First-principles data

crystal	symmetry	case	method	remark	result	measured
Li2TaNbO6	R3	+2% biaxial strain in the (0001) plane	GGA-PBE	-	strain component in the direction normal to (0001) -1.059 %	-
CaRuO₃ (calcium ruthenium trioxide)	I4/mcm, no. 140	-	DFT-LDA	doubtful	mean atomic volume 11 Å³ per atom	CaRuO3 (Pnma): volume = 11.29 Å³/atom (diffraction)
cubic cadmium telluride	-	under biaxial strain of +1% in the (110) plane	PET-OMAD-S (machine-learned potential)	-	mean atomic volume 35 Å³ per atom	unstrained CdTe (F-43m): volume = 34.01 Å³/atom (diffraction)
NbSi₃C₂Ge₂	Amm2, no. 38	-	GGA-PBE	-	calculated E_gap 0.0 eV	-
TiAgAl2	P4/mmm	at 4.5 GPa	revPBE	-	DOS near E_F (about ±0.2 eV) 0.480 states/eV per atom; mean Fermi speed 4.584 10⁵ m/s	-
LaAs	P63/mmc	started as NiAs type	r²SCAN	-	formation energy from the elements -1.6 eV/atom	LaAs (NaCl structure, Fm-3m): formation enthalpy = -73 kcal/mol
diamond-cubic germanium	-	-	GGA-PBE	-	mean atomic volume 24 Å³ per atom	volume = 22.64 Å³/atom (298 K, diffraction)
LuNbO₄ (lutetium niobate)	P2₁, no. 4	-	GGA-PBEsol	-	mean Lu-site bond distance (CN = 7) 2.250 Å	-
LiAg2H6	P321	+3% biaxial strain in the (10-10) plane	WC	-	DOS near E_F (about ±0.2 eV) 0.114 states/eV per atom	-
InGaAsSb	Pmm2, no. 25	under biaxial strain of -1.5% in the (001) plane	GGA-PBEsol	-	longest As–neighbour distance in the first coordination sphere 2.634 Å; strain component in the direction normal to (001) 1.491 %	-
SnS₂ (tin(IV) sulfide)	-	2D form, in the unit cell of WS₂	GGA-PBE	-	workfunction 5.2 eV	-
ordered Sn₀.₁₂₅Si₀.₈₇₅C	R3m, no. 160	under biaxial strain of +0.5% in the (0001) plane	GGA-PBE	-	a 3.172 Å; length of lattice vector c 62.16 Å; calculated density 3.784 g cm⁻³; nearest-neighbor distance averaged over all atoms 1.905 Å; minimum distance from Si to its nearest neighbors 1.856 Å; longest Si–neighbour distance in the first coordination sphere 1.935 Å	-
Co₂Ir₂NiCu₃	P1, no. 1	under biaxial strain of -0.8% in the (001) plane	MACE-MPA-0 (machine-learned potential)	-	strain energy E_s 2.008 meV/atom; mean biaxial stress (tension positive) -3.322 GPa	-
HfSnSe4	Imma	on the lattice of HfSnS4	GGA-PBEsol	-	nearest-neighbor distance averaged over all atoms 2.638 Å; mean Se-site bond distance (CN = 3) 2.659 Å	-
WFeB	Fmmm, no. 69	-	GGA-PBEsol	-	DOS near E_F (about ±0.4 eV) 0.650 states/eV per atom; highest spin magnetic moment among all atomic sites 1.949 Bohr magnetons	WFeB (Pnma): ordered moment = 0.8 μB (for Fe, 8 K, neutron powder diffraction)
rock salt ytterbium monotelluride	-	-	HSE	4f levels left out	calculated E_g^dir 3.143 eV	-
alpha-zirconium	-	under biaxial strain of -1.5% in the (101̄0) plane	PET-OMat-S (machine-learned potential)	without LO-TO splitting	maximum zone-center phonon frequency (no LO-TO splitting) 153 cm-1	-
La₂FeAlO₆	P4/mmm, no. 123	-	GGA-PBEsol	-	mean atomic volume 11 Å³ per atom	-
TmNiAs	F4̄3m, no. 216	in the unit cell of TmNiSb	GGA-PBEsol	-	DOS near E_F (about ±0.2 eV) 3.292 states/eV per atom; mean Fermi speed 0.566 10⁵ m/s; spin polarisation of the electronic states near the Fermi level -89.22 %; highest spin magnetic moment among all atomic sites 1.486 Bohr magnetons	-
InSe (indium monoselenide)	F4̄3m, no. 216	-	PBE+D3(BJ)	-	DOS near E_F (about ±0.2 eV) 0.594 states/eV per atom; mean Fermi speed 4.788 10⁵ m/s; E − E(P63/mmc) 259.2 meV/atom	-
beta-germanium(IV) nitride	P6₃/m, no. 176	-	GGA-PBE	doubtful: it includes the strain energy of another functional's geometry	formation energy from the elements -0.1 eV/atom	Ge3N4 (phase not stated): formation enthalpy = -65.3 kJ/mol (298 K)
MoSSe	P3m1	-	r²SCAN	-	calculated E_gap 0.0 eV	MoSSe (Janus 1H monolayer, P3m1): optical gap = 1.75 eV (monolayer, 77 K, photoluminescence)
SiC (silicon carbide)	P3m1, no. 156	under biaxial strain of +3% in the (101̄0) plane	r²SCAN	-	electron effective mass m* 0.36 m_0	unstrained SiC (alpha, wurtzite, P63mc): electron mass = 0.6 m_e (300 K)
Al3NP2	P3m1	-	r²SCAN+rVV10	without LO-TO splitting	maximum zone-center phonon frequency (no LO-TO splitting) 694 cm-1	-